Simulation summary

crystal & space group & case & method & remark & result & observed \\
\hline
Ge$_2$PN$_3$ & P2$_1$, No. 4 & - & DD-RSH-CAM & - & calculated band gap 1.85 eV & - \\
IrCo$_4$ & C2/m, No. 12 & [100] axis strained uniaxially by -1.6% & PET-OMat-S (machine-learned potential) & - & cell volume per atom 11.6 Å3/atom & - \\
NbW$_3$Mo & Fmm2, No. 42 & under 2 GPa pressure & PET-OMat-S (machine-learned potential) & - & cell volume per atom 16.3 Å3/atom & - \\
TiIr$_2$B$_4$ & Immm, No. 71 & lattice parameters set to TiCo$_2$B$_4$ values & PBEsol+DMFT & - & maximum dynamically screened moment of a d shell in the paramagnetic state 0.043 μ_B; maximum equal-time d-shell moment 1.569 μ_B; quasi-particle mass in units of the bare band mass 1.022 & - \\
ordered Rb$_{0.5}$Na$_{0.5}$PbSb$_{0.25}$As$_{0.75}$ & Cm, No. 8 & +1% (001) biaxial strain & r2SCAN meta-GGA & - & calculated band gap 0.50 eV & - \\
Ag$_2$SiSeTe$_2$ & Cmc2$_1$, No. 36 & - & DFT (PBEsol) & doubtful: the gap is so narrow that the bands may be inverted & average electron effective mass 0.07 m_0 & - \\
B2 PtAl & - & - & r2SCAN meta-GGA & without LO-TO splitting & highest phonon wavenumber at q = 0 (without LO–TO splitting) 225 cm^-1 & - \\
BaPbTa$_2$O$_6$ & P4/mmm, No. 123 & +1% (001) biaxial strain & v2-sregTM & - & D(E) averaged from about 0.2 eV below to about 0.2 eV above E$_F$ 0.347 states/eV per atom & - \\
Ca$_2$TeF$_2$ & P$\bar{3}$m1, No. 164 & - & HSE06 hybrid DFT & - & density ρ 3.873 g/cm3; mean nearest-neighbor separation 2.441 Å; a-axis length 4.175 Å; cell length c 6.979 Å; ⟨d⟩ from the Te site to its 6 NNs 3.110 Å & - \\
NaInSe$_2$ & R$\bar{3}$m, No. 166 & - & HSE06@PBE & - & calculated band gap 1.79 eV & - \\
CrCu$_5$ & P4/mmm, No. 123 & - & r2SCAN meta-GGA & not the ground state; doubtful & D(E) averaged from about 0.2 eV below to about 0.2 eV above E$_F$ 0.530 states/eV per atom & - \\
Hf6CN5 & C2/m & -1.6% uniaxial strain along [010] & MACE-MPA-0 (machine-learned potential) & - & cell volume per atom 11.7 Å3/atom & - \\
C$_8$H$_{20}$AsLiO$_4$ & C2/c, No. 15 & - & r²SCAN+D3(BJ) & doubtful: the result may have an error that comes from the set-up or the analysis & largest on-site spin moment 1.055 μ_B & - \\
Ta$_5$CoRu$_5$Pt & Imm2, No. 44 & [010]–[001] shear strain: +2.25% & r2SCAN meta-GGA & - & D(E) averaged from about 0.4 eV below to about 0.4 eV above E$_F$ 0.706 states/eV per atom; E(ε) − E(0) 2.448 meV/atom; shearing stress 2.346 GPa & - \\
V$_2$Mn$_3$CoPb$_2$ & R3m, No. 160 & - & r²SCAN+rVV10 & - & formation energy from the elements 0.45 eV atom⁻¹ & - \\
La2YScO6 & P-6m2 & -3% uniaxial strain along [0001] & AM05 & - & calculated minimum direct band gap 1.612 eV & - \\
FeSi-type ZrSb & - & - & HSE03 & - & calculated band gap 0.00 eV & - \\
ordered In$_{0.5}$Al$_{0.5}$Te & R$\bar{3}$m, No. 166 & - & MS2 & - & calculated band gap 0.00 eV & - \\
Ba$_3$Nb$_2$TiO$_9$ & P$\bar{3}$m1, No. 164 & under 20 GPa pressure & r2SCAN meta-GGA & - & D(E) averaged from about 0.4 eV below to about 0.4 eV above E$_F$ 0.208 states/eV per atom & - \\
MgPb4SSe4 & I4/m & - & GLLB-SC & - & average electron effective mass 0.24 m_0 & - \\
Sc$_3$Zr$_3$MnSb$_2$ & P$\bar{6}$2m, No. 189 & under 2 GPa pressure & vdW-DF2 & doubtful: the result may owe much to the strain of another method's geometry & largest on-site spin moment 0.000 μ_B & - \\
sulphur & P3$_2$21, No. 154 & - & HSE06 hybrid DFT & - & calculated minimum direct band gap 3.396 eV & - \\
hexagonal LiO & P63/mmc & - & HSE06 hybrid DFT & - & cell volume per atom 8.0 Å3/atom & volume 8.37 Å³/atom (diffraction) \\
Sc4Bi3Te & Cmmm & - & r2SCAN meta-GGA & - & formation energy from the elements -0.98 eV atom⁻¹ & - \\
Hg2BiSbO6 & R-3 & - & LDA (VWN) & - & calculated band gap 1.35 eV & - \\
C$_4$Cl$_4$S$_3$ & P$\bar{1}$, No. 2 & under 3 GPa pressure & GW (G0W0 from PBE) & - & calculated band gap 3.75 eV & - \\
ordered Mg$_{0.25}$Cd$_{0.25}$Hg$_{0.5}$Se & P3m1, No. 156 & -2% (0001) biaxial strain & r2SCAN meta-GGA & - & out-of-plane strain normal to (0001) 1.810 % & - \\
Li2MgCl4 & Cmmm & - & r2SCAN meta-GGA & - & cell volume per atom 19.2 Å3/atom & - \\
Ag$_3$InP$_2$O$_8$ & C2/m, No. 12 & - & mBJ & - & average electron effective mass 0.50 m_0 & - \\
ferrous fluoride & I4/mmm, No. 139 & - & PBEsol+SOC & - & total magnetic moment per atom 0.00 μB/atom & FeF2 (amorphous): saturation moment per atom 1.3 μB (film, approximate; saturated at high field, below 21 K, magnetization) \\
Mg$_3$PtGa$_3$Ge$_2$ & P$\bar{6}$2m, No. 189 & - & PET-MAD-S 1.6 (machine-learned potential) & - & elastic modulus C$_{44}$ 20.43 GPa; Poisson's ratio (Voigt–Reuss–Hill average) 0.357; longitudinal acoustic velocity (polycrystalline average) 3.961 km/s; shear sound speed (polycrystalline) 1.869 km/s; Debye temperature from elastic constants 240.1 K & - \\
MgCdGe & F-43m & - & PET-OMAD-S (machine-learned potential) & - & bulk elastic modulus 54 GPa & - \\